When cubic MnSi (manganese monosilicide) (space group Pm-3m) is calculated with r²SCAN (remark: doubtful), the transverse wave speed c_T in a polycrystalline solid is 4.452 km/s and the θ_D from elastic constants is 673.2 K. Measurements on MnSi (P213) find a Debye temperature of 660 K (single crystal, from elastic constants, from measured low-temperature elastic constants). When tetragonal YFeIn5 (space group P4/mmm) is calculated with GGA-PBEsol, the transverse wave speed c_T in a polycrystalline solid is 2.294 km/s and the θ_D from elastic constants is 271.5 K. When orthorhombic Ir3CuZn4 (space group Cmcm) is calculated with SevenNet-0 (machine-learned potential), the transverse wave speed c_T in a polycrystalline solid is 1.613 km/s and the θ_D from elastic constants is 226.4 K. When monoclinic SbNO (space group Cc) is calculated with r²SCAN, the transverse wave speed c_T in a polycrystalline solid is 1.603 km/s and the θ_D from elastic constants is 195.9 K. When triclinic La2Fe2SiGe3 (space group P-1) is calculated with PET-OMat-S (machine-learned potential), the transverse wave speed c_T in a polycrystalline solid is 2.654 km/s and the θ_D from elastic constants is 326.9 K. When tetragonal FeIr4Cd3 (space group P4/mmm) is calculated with r²SCAN, the transverse wave speed c_T in a polycrystalline solid is 2.052 km/s and the θ_D from elastic constants is 274.1 K. We ran GGA-PBEsol on orthorhombic Rb2TlBr3 (space group Immm) and found that its transverse wave speed c_T in a polycrystalline solid is 1.264 km/s and its θ_D from elastic constants is 124.8 K. When hexagonal UNiGa (space group P-62m) is calculated with GGA-PBEsol, the transverse wave speed c_T in a polycrystalline solid is 2.012 km/s and the θ_D from elastic constants is 265.5 K. Experimentally, it has a Debye temperature of 290 K (single crystal, calorimetric, specific heat). When monoclinic NbO2 (niobium dioxide) (space group C2/m) is calculated with GGA-PBEsol, the transverse wave speed c_T in a polycrystalline solid is 2.994 km/s and the θ_D from elastic constants is 424.3 K. In the lab, NbO2 (I41/a) shows a Debye temperature of 591 K (single crystal, 295 K, from elastic constants, ultrasonic pulse transit times). In the lab, NbO2 (tetragonal, I41/a) shows a transverse speed of sound of 4.041 km/s (296 K, Hill average from single-crystal constants, ultrasonic pulse). When orthorhombic NaAuSe (space group Cmme) is calculated with N12, the transverse wave speed c_T in a polycrystalline solid is 1.104 km/s and the θ_D from elastic constants is 124.2 K. We ran GGA-PBEsol on tetragonal Ti2Fe2Rh2ZnAl (space group P-4m2) and found that its transverse wave speed c_T in a polycrystalline solid is 3.419 km/s and its θ_D from elastic constants is 485.9 K. We ran r²SCAN on cristobalite-type PNO (space group I2_12_12_1) and found that its transverse wave speed c_T in a polycrystalline solid is 4.675 km/s and its θ_D from elastic constants is 658.0 K. When orthorhombic Ga2AlP3 (space group C222) is calculated with r²SCAN, the transverse wave speed c_T in a polycrystalline solid is 3.970 km/s and the θ_D from elastic constants is 480.3 K. We ran LDA on hexagonal SnSe (tin selenide) (space group P6_3/mmc) and found that its transverse wave speed c_T in a polycrystalline solid is 1.868 km/s and its θ_D from elastic constants is 208.6 K. In experiments on SnSe (Pnma), the transverse speed of sound is 1250 m/s (ultrasonic pulse echo). In experiments on SnSe (orthorhombic, Pnma), the Debye temperature is 210 K (80 K). When monoclinic Sc3Sb2Te (space group C2/c) is calculated with MACE-MPA-0 (machine-learned potential), the transverse wave speed c_T in a polycrystalline solid is 2.708 km/s and the θ_D from elastic constants is 303.0 K. We ran GGA-PBEsol on BeAg2SiTe3S (space group P1) and found that its transverse wave speed c_T in a polycrystalline solid is 1.918 km/s and its θ_D from elastic constants is 219.9 K.